When CuAu-ordered InGaSb2 [P-4m2] (+3.6% shear strain between [110] and [001]) is calculated with DFT-PBEsol (remark: without LO-TO splitting), the highest optical phonon frequency at Γ is 202 cm-1. When zinc-blende GaN [F-43m] (-1.2% biaxial strain in the (110) plane) is calculated with Tersoff (force field) (remark: without LO-TO splitting), the highest optical phonon frequency at Γ is 808 cm-1. Experiment gives unstrained GaN (F-43m) a highest zone-centre phonon of 552 cm⁻¹. We ran MACE-MPA-0 (machine-learned potential) on Fe2CoPt [P4mm] (remark: without LO-TO splitting) and found that its highest optical phonon frequency at Γ is 253 cm-1. When trigonal Ga2AlP3 [P3m1] (+1% (0001) biaxial strain) is calculated with GFN1-xTB (tight binding) (remark: without LO-TO splitting), the highest optical phonon frequency at Γ is 378 cm-1. We ran PBE+D3(BJ) on cubic aluminum antimonide [F-43m] (+1.6% axial strain along [110] at fixed cross-section) (remark: without LO-TO splitting) and found that its highest optical phonon frequency at Γ is 313 cm-1. When unstrained AlSb (F-43m) is measured, the highest zone-centre phonon is 319 cm⁻¹ (infrared reststrahlen reflectivity). When cubic LaAlO3 [Pm-3m] (-4.5% uniaxial strain along [111], other dimensions held) is calculated with DFT-PBEsol (remark: without LO-TO splitting), the highest optical phonon frequency at Γ is 755 cm-1. We ran DFT-PBEsol on monoclinic SnCdTe2 [C2/m] (using the SnGeTe2 cell parameters) (remark: without LO-TO splitting) and found that its highest optical phonon frequency at Γ is 128 cm-1. When rhombohedral H2ZrTeO6 [R-3] is calculated with MACE-MPA-0 (machine-learned potential) (remark: without LO-TO splitting), the highest optical phonon frequency at Γ is 1249 cm-1. We ran r2SCAN+rVV10 on tetragonal copper(II) selenide [P4/nmm] (uniaxial strain ε = +1.6% along [110]) (remark: without LO-TO splitting) and found that its highest optical phonon frequency at Γ is 238 cm-1. When unstrained CuSe (hexagonal CuSe, P63/mmc) is measured, the highest zone-centre phonon is 262 cm⁻¹ (powder, micro-Raman spectroscopy). When GaSn [I-4m2] is calculated with optB88-vdW (remark: without LO-TO splitting), the highest optical phonon frequency at Γ is 127 cm-1. When zinc blende indium phosphide [F-43m] (uniaxial strain ε = -2.25% along [110]) is calculated with DFT-r2SCAN (remark: without LO-TO splitting), the highest optical phonon frequency at Γ is 301 cm-1. Experimentally, unstrained InP (zinc blende, F-43m) has a highest zone-centre phonon of 302 cm⁻¹ (confocal micro-Raman). We ran MACE-MPA-0 (machine-learned potential) on rhombohedral AlRe3 [R-3m] (remark: without LO-TO splitting) and found that its highest optical phonon frequency at Γ is 242 cm-1.